First-principles data

Calculations on a neutral missing scandium atom (v_Sc) in rock-salt scandium monophosphide in Fm-3m, no. 225 (supercell size: 32 atoms) with HSE06 hybrid DFT yield a DOS within ~0.4 eV of EF of 0.180 states/eV per atom. With AM05, we obtain for tantalum on the scandium site (Ta_Sc) in CaScTiPt2 in I-4m2, no. 119 (site fraction 1/5) a DOS within ~0.4 eV of EF of 0.738 states/eV per atom. With HSE06 hybrid DFT, we obtain for lutetium on the scandium site (Lu_Sc) in Sc2RuNi in Fm-3m, no. 225 (site fraction 1/16) a DOS within ~0.4 eV of EF of 0.327 states/eV per atom. With optB88-vdW, we obtain for Ga substituting for Zn in La2PdZn in P21/m (1 in 8) a DOS within ~0.4 eV of EF of 0.970 states/eV per atom. With rev-vdW-DF2, we obtain for W2TiSi2C5 in R3m a DOS within ~0.4 eV of EF of 0.408 states/eV per atom. With DFT-LDA, we obtain for a neutral In interstitial in In2Ga2PSb3 in R-3m (32-atom cell) a DOS within ~0.4 eV of EF of 0.433 states/eV per atom. Calculations on BaCaCoN2 in C2/m with MS1 yield a DOS within ~0.4 eV of EF of 0.350 states/eV per atom, a degree of spin polarisation around EF of -37.13 % and a maximum local spin moment of 1.381 Bohr magnetons. Calculations on a neutral missing antimony atom (v_Sb) in Ca4Au3Sb in I4/mmm, no. 139 (supercell size: 32 atoms) with HISS yield a DOS within ~0.4 eV of EF of 0.398 states/eV per atom. With HSE12, we obtain for Au2Cu4Sn3Bi3 in P3m1 a DOS within ~0.4 eV of EF of 0.357 states/eV per atom. With vdW-DF2, we obtain for W2Mo5 in I4/mmm, no. 139 a DOS within ~0.4 eV of EF of 0.616 states/eV per atom. With r2SCAN-L, we obtain for MgHfPd2 in Cmmm a DOS within ~0.4 eV of EF of 0.589 states/eV per atom. With r2SCAN meta-GGA, we obtain for a neutral missing zirconium atom (v_Zr) in ZrCo4Au in F-43m, no. 216 (supercell size: 24 atoms) a DOS within ~0.4 eV of EF of 0.935 states/eV per atom, a degree of spin polarisation around EF of -54.23 %, a net spin magnetization integrated over the cell of 27.05 Bohr magnetons and a maximum local spin moment of 1.923 Bohr magnetons. Calculations on TiCoAl5 in P4/mmm, no. 123 with MS2 yield a DOS within ~0.4 eV of EF of 0.403 states/eV per atom. Calculations on YRhAuAg in Pmmm, no. 47 with r2SCAN-L (remark: doubtful) yield a DOS within ~0.4 eV of EF of 0.233 states/eV per atom. Calculations on HfWTi2O8 in Cmmm, no. 65 with SG4 yield a DOS within ~0.4 eV of EF of 0.539 states/eV per atom. Calculations on LaPt4Zn in F-43m with HSE06 hybrid DFT yield a DOS within ~0.4 eV of EF of 0.290 states/eV per atom. With DFT (PBEsol), we obtain for indium on the mercury site (In_Hg) (4-fold site) in Cs5Hg19 in I4/m, no. 87 (site fraction 1/19) a DOS within ~0.4 eV of EF of 0.430 states/eV per atom. With vdW-DF2, we obtain for titanium on the scandium site (Ti_Sc) in LaScZn4 in F-43m, no. 216 (site fraction 1/4) a DOS within ~0.4 eV of EF of 0.713 states/eV per atom, a degree of spin polarisation around EF of 9.84 %, a net spin magnetization integrated over the cell of 2.046 Bohr magnetons and a maximum local spin moment of 1.511 Bohr magnetons. With AM05, we obtain for MnRhP in P31m, no. 157 a DOS within ~0.4 eV of EF of 0.543 states/eV per atom, a degree of spin polarisation around EF of -45.22 % and a maximum local spin moment of 3.144 Bohr magnetons. With DFT (PBEsol), we obtain for magnesium on the bismuth site (Mg_Bi) in PtPdAuBi in F-43m, no. 216 (site fraction 1/8) a DOS within ~0.4 eV of EF of 0.437 states/eV per atom. Calculations on a neutral missing calcium atom (v_Ca) in Ca2RhIn3 in P6_3/mmc, no. 194 (supercell size: 36 atoms) with BEEF-vdW yield a DOS within ~0.4 eV of EF of 0.553 states/eV per atom. Calculations on Mg4Zr2AgAu3Ga4 in Pm, no. 6 with r2SCAN meta-GGA yield a DOS within ~0.4 eV of EF of 0.400 states/eV per atom and a ΔH_mix relative to Mg2ZrAu2Ga2 (R-3m) and Mg2ZrAg2Ga2 (R-3m) of 1.766 meV per atom. With SCAN, we obtain for ordered Mg0.5Cd1.5Ge in Pn-3m, no. 224 a DOS within ~0.4 eV of EF of 0.196 states/eV per atom. With DFT (PBEsol), we obtain for silicon on the indium site (Si_In) (site 2 of 4) in In4GaAlSb6 in C2, no. 5 (site fraction 1/12) a DOS within ~0.4 eV of EF of 0.409 states/eV per atom. With BEEF-vdW, we obtain for a neutral missing germanium atom (v_Ge) (4-fold site) in ordered BaCu2Sn0.5Ge1.5 in P-4m2, no. 115 (supercell size: 30 atoms) a DOS within ~0.4 eV of EF of 0.529 states/eV per atom. Calculations on tetragonal molybdenum digermanide with HSE06 hybrid DFT yield a DOS within ~0.4 eV of EF of 0.108 states/eV per atom. Experimentally, CrN (Fm-3m) has an ordered moment of 2.4 μB (for Cr, in the orthorhombic phase below the Néel point, by neutron diffraction). With WC, we obtain for rock-salt chromium mononitride (remark: not the ground state) a DOS within ~0.4 eV of EF of 1.031 states/eV per atom, a degree of spin polarisation around EF of 47.12 % and a maximum local spin moment of 1.719 Bohr magnetons. Calculations on a neutral missing manganese atom (v_Mn) in Mn2AgSnSe4 in I-42m, no. 121 (supercell size: 32 atoms) with DFT (PBEsol) yield a DOS within ~0.4 eV of EF of 0.304 states/eV per atom, a degree of spin polarisation around EF of -9.51 %, a net spin magnetization integrated over the cell of 3.693 Bohr magnetons and a maximum local spin moment of 4.071 Bohr magnetons. Calculations on YAg4Al8 in C2/m, no. 12 with DFT-LDA yield a DOS within ~0.4 eV of EF of 0.308 states/eV per atom. With GFN1-xTB (tight binding), we obtain for a neutral H interstitial in W2TiMoS8 in Pmm2 (24-atom cell) (remark: doubtful: it relaxed to a cell whose proportions differ from the given one's by over 8%) a DOS within ~0.4 eV of EF of 0.288 states/eV per atom. Calculations on molybdenum on the tantalum site (Mo_Ta) (next to 4 Nb and 4 Ta) in ordered Ta0.6Nb0.4 in I4/mmm, no. 139 (site fraction 1/15) with DFT (PBEsol) yield a DOS within ~0.4 eV of EF of 1.301 states/eV per atom. With optPBE-vdW, we obtain for a neutral Co-on-Si antisite (6-fold site) in Hf3Co4Si4 in Immm (33-atom cell) a DOS within ~0.4 eV of EF of 0.752 states/eV per atom.